Simulation summary

Q: What does RPBE give for Y-124 (Y-124)?
A: The formation energy per atom is -1.52 eV per atom.

In the lab, CdIn2Te4 (I-4) shows a volume of 34.10 Å³/atom (diffraction).
Task: estimate the r2SCAN+D4 result for defect chalcopyrite CdIn2Te4 (I-4).
Answer: V/N 35.7 A^3/atom

Q: What does BEEF-vdW give for CaC2-type LuC2 (I4/mmm)?
A: The V/N is 13.1 A^3/atom.

Q: What does vdW-DF2 give for chalcopyrite-type zinc silicon diphosphide?
A: The C33 is 117 GPa, the C44 is 65.9 GPa and the C66 is 62.3 GPa.

Q: What does PBEsol give for hexagonal Cs₂W₃O₉(TeO₃) (P6₃)?
A: The optical dielectric constant is 4.57.

Experimentally, BeTe (F-43m) has a bulk modulus of 66.8 GPa (zinc blende (B3), powder, 300 K).
Task: estimate the revPBE result for BeTe (F-43m).
Answer: bulk modulus B 53 GPa

As measured, TbMnO3 (Pnma) has an electronic permittivity of 5.07 (orthorhombic distorted perovskite, single crystal, along a, infrared reflectivity).
Task: estimate the BLYP result for orthorhombic terbium manganite.
Answer: optical dielectric constant 7.29

Q: What does r2SCAN+rVV10 give for monoclinic In₄(P₂S₆)₃ (P2₁/c)?
A: The formation energy per atom is -0.49 eV per atom.